Task: estimate the r2SCAN result for La2Y (Cmcm).
Answer: volume 36.0 Å3/atom

Q: What does r²SCAN+rVV10, for the best-conducting or the mean polarisation give for trigonal Mo₁₁Zn₅Li₆N₂₂ (P3m1)?
A: The ħω_p of the lowest plasmon (most conductive polarisation or polarisation average) is 1.00 eV.

Task: estimate the PBEsol result for cubic SnHf₃O₈ (P4̄3m).
Answer: G-modulus 51 GPa and Young modulus 142 GPa

Q: What does r2SCAN give for orthorhombic NiMn₅ (Amm2)?
A: The volume is 13.4 Å3/atom.

Q: What does G0W0 from r²SCAN, with spin-orbit coupling where it matters, at 300 K give for monoclinic Ga₂In₂ZnAs₄Te (Cm)?
A: The m*_DOS (electrons, G0W0) is 0.06 m_e.

Q: What does r²SCAN+rVV10 give for orthorhombic Sn₃Te₂Se (Pnma) (temperature: 300)?
A: The κph ∥ c (300 K, BTE, r2SCAN) is 0.76 W/(m·K).

Task: estimate the r²SCAN's bands with HSE06's correction to the gap (with spin-orbit coupling) result for orthorhombic SnGe₃O₈ (Cmmm) (temperature: 300, carriers: electrons, doping: 19).
Answer: theoretical electronic band gap Eg with SOC included 3.27 eV

Task: estimate the Boltzmann equation in r²SCAN+U result for tetragonal TiPt₂O₆ (P4₂/mnm) (temperature: 300).
Answer: κl,avg (300 K, phonon BTE, r2SCAN+U) 30.00 W/(m·K), minimum over directions of the lattice thermal conductivity κl at 300 K from Boltzmann transport using r2SCAN with a Hubbard U correction 26.70 W/(m·K), κ_lat anisotropy ratio (max/min) at 300 K from BTE calculations using r2SCAN with a Hubbard U correction 1.37, mean relative phonon linewidth at 300 K (BTE, r2SCAN+U) 0.76 % and relative contribution of phonon coherences to the lattice thermal conductivity at 300 K (BTE, r2SCAN+U) 1.13 %

Task: estimate the HSE06 result for SrCaMn2Bi2H2 (P3m1).
Answer: volume 23.0 Å3/atom

Q: What does MPB, on r²SCAN+rVV10 with the gap of HSE06 give for orthorhombic In₄AsP₃ (Amm2)?
A: The shortest anomalous-dispersion wavelength λ_min of a waveguide is 1306 nm.

Q: What does r2SCAN give for tetragonal lead tellurite (P4₁) (temperature: 300)?
A: The largest eigenvalue of κ_lat (r2SCAN, phonon BTE, T = 300 K) is 0.78 W/(m·K), the average lattice thermal conductivity κL at 300 K without isotope scattering (Boltzmann transport equation, r2SCAN) is 0.74 W/(m·K), the r2SCAN BTE 4ph share of heat-carrying phonon scattering at T = 300 K is 17.4 %, the phonon mean-free-path at a normalised accumulated thermal conductivity of 0.5 at 300 K (Peierls–Boltzmann equation, r²SCAN) is 8.3 nm, the a-axis lattice thermal conductivity at 300 K (r2SCAN, phonon BTE) is 0.72 W/(m·K) and the lattice contribution to the thermal conductivity along b at 300 K (Boltzmann transport, r2SCAN meta-GGA) is 0.72 W/(m·K).

Task: estimate the r²SCAN, for the best-conducting or the mean polarisation result for tetragonal TiMg₃O₃N (P4/mmm).
Answer: ħω_p of the lowest plasmon (most conductive polarisation or polarisation average) 1.98 eV

Q: What does HSE06 give for monoclinic TaAcO₄ (P2₁/c)?
A: The theoretical minimum vertical gap between the valence and conduction bands is 5.75 eV.

As measured, ZrSi2 (Cmcm) has a resistivity of 35 μΩ cm (295 K).
Task: estimate the r2SCAN result for C49 zirconium disilicide.
Answer: resistivity ρ at 300 K 16.9 micro-ohm cm

Q: What does PBEsol give for orthorhombic Ta₃Zr₈SbO₂₆ (101) (Pnc2) (remark: may be polar)?
A: The surface energy is 1.64 J/m^2.

Q: What does B3LYP give for rhombohedral SrGe₃Se₄ (R3m)?
A: The theoretical minimum vertical gap between the valence and conduction bands is 2.25 eV, the theoretical electronic band gap Eg with SOC included is 2.20 eV, the ρ is 4.22 g/cm^3 and the formation energy with respect to competing phases is 29 meV per atom.

Q: What does HSE06 give for CdSb2O4 (P42/mbc)?
A: The theoretical E_gap is 3.73 eV.

Q: What does r²SCAN+rVV10 give for trigonal SnSiAs₂ (P3m1)?
A: The compression modulus is 30 GPa.

Q: What does r2SCAN give for monoclinic Zr₅PaN₆ (C2/m)?
A: The net spin moment is 0.00 Bohr magnetons per atom.

Q: What does r²SCAN+U, from the elastic constants give for rhombohedral Ni₂Ba₃O₆ (R3̄c)?
A: The vL (polycrystal) is 5.34 km s⁻¹, the shear-wave speed in the polycrystal is 2.82 km s⁻¹ and the Debye characteristic temperature from elastic data is 381 K.

Q: What does r2SCAN give for orthorhombic cesium metagermanate (100) (Cmcm)?
A: The VBM depth below vacuum is 3.49 eV.

Q: What does r2SCAN give for TaPd2Pt (I4/mmm)?
A: The ρ is 15.94 g/cm^3, the formation energy with respect to competing phases is 26 meV per atom, the cohesive energy Ec is 6.05 eV/atom and the DOS at the Fermi level is 0.37 per eV per atom.

Task: estimate the Boltzmann equation in r²SCAN, with Cu's mass set to 27 result for delafossite copper aluminum oxide (R3̄m) (temperature: 300, mass of: Cu, mass: 27.0).
Answer: directionally averaged κL at 300 K from the r2SCAN phonon BTE with one element's mass altered 67.26 W/(m·K), largest principal value of the r2SCAN BTE lattice thermal conductivity tensor at 300 K with the mass of one element artificially altered 83.93 W/(m·K), smallest principal component of the lattice thermal conductivity tensor at 300 K from the Boltzmann transport equation with r²SCAN and a modified mass for one element 58.93 W/(m·K), lattice thermal conductivity anisotropy κ_max/κ_min at 300 K with one element's mass changed (BTE, r2SCAN) 1.42, orientationally averaged lattice thermal conductivity κl at 300 K with monoisotopic elements and mass substitution on one species (Peierls–Boltzmann equation, r2SCAN) 67.80 W/(m·K) and mean phonon Γ/ω at 300 K (r2SCAN BTE, atomic mass of one species altered) 1.25 %

Q: What does r2SCAN give for orthorhombic lanthanum oxysulfide (Amm2)?
A: The net spin moment is 0.00 Bohr magnetons per atom.